DFT results

| Formula | Space group | Case | lab value | Functional | Remark | Volume [Å³ per atom] |
|---|---|---|---|---|---|---|
| YCu4Zn2 | I4/mmm | +0.75% biaxial strain in the (001) plane | - | r2SCAN | - | 14.6 |
| InAl2P3 | I-4m2 | - | - | PBEsol | - | 22.0 |
| Cs2BeO2 | I4/mmm | - | - | r2SCAN | - | 24.4 |
| MgMoSe4 | P2/c | - | - | PBEsol | - | 22.8 |
| Sc2Co2MnFeGe4 | C222 | - | - | r2SCAN | not the ground state | 15.4 |
| YZnNiGe2 | I-4m2 | - | - | HSE06 | - | 16.8 |
| ordered Ga0.25Al0.25In0.5P0.25As0.75 | Pmm2 | - | - | r2SCANh | - | 24.7 |
| HfNbSn | I4mm | - | - | LDA | - | 19.5 |
| Cs2SeI4 | I4/mmm | +1.2% biaxial strain in the (001) plane | - | PBEsol | - | 50.1 |
| IrNiCu4 | P4/mmm | - | - | SevenNet-l3i5 (machine-learned potential) | - | 12.2 |
| Ge11C | P3m1 | - | - | HSE06 | - | 21.1 |
| La3CoSn | Pm-3m | - | - | HSE06 | - | 29.4 |
| LiCN | R3m | - | LiCN (Pnma): volume 17.69 Å³/atom (diffraction) | PBEsol | - | 14.0 |
| YAl2 | P6/mmm | -1% biaxial strain in the (0001) plane | - | TPSS | - | 20.6 |
| Ag2HgGeTe4 | I-42m | - | - | PET-OMAD-S (machine-learned potential) | - | 31.5 |
| Y3AlN | Pm-3m | - | - | LDA | - | 20.6 |
| Ag2In | R3m | - | - | r2SCAN+D3(BJ)-ATM | - | 19.1 |
| ordered Ba0.5Sr0.5In | P4/mmm | - | - | PBEsol | - | 34.2 |
| BaSrWMoO8 | I-4 | - | - | PET-OMat-S (machine-learned potential) | - | 16.4 |
| KInSe | Cmcm | - | - | PET-MAD-S 1.6 (machine-learned potential) | - | 31.5 |
| Nb3Au2 | I4/mmm | -1.2% biaxial strain in the (001) plane | unstrained Nb3Au2 (I4/mmm): volume 17.34 Å³/atom (diffraction) | MACE-MPA-0 (machine-learned potential) | - | 17.8 |
| L12 PtNi3 | Pm-3m | +1% biaxial strain in the (001) plane | - | PET-OMat-S (machine-learned potential) | - | 12.2 |
| NaSnP | P3m1 | - | - | PET-OMat-S (machine-learned potential) | - | 26.3 |
| Heusler TaNi2Al | - | +1% biaxial strain in the (001) plane | - | AM05 | - | 13.0 |
| HfIn3N4 | Pm-3m | - | - | HSE06 | - | 12.7 |
| AlNbO4 | F-43m | - | - | LDA | - | 23.0 |
| Cs4GaI5 | I4 | - | - | r2SCAN | - | 54.9 |
| ordered ZnS0.5Te0.5 | C2 | - | - | PBEsol | - | 23.3 |
| Ag2Au3Zn | P4/mmm | - | - | optB86b-vdW | - | 16.8 |
| Sc2V2O7 | C2/m | - | - | HSE06 | - | 12.6 |
| NaKAuAs | Ama2 | - | - | PBEsol | - | 25.8 |
| KBaSeI | P4/mmm | - | - | PET-OMAD-S (machine-learned potential) | - | 38.0 |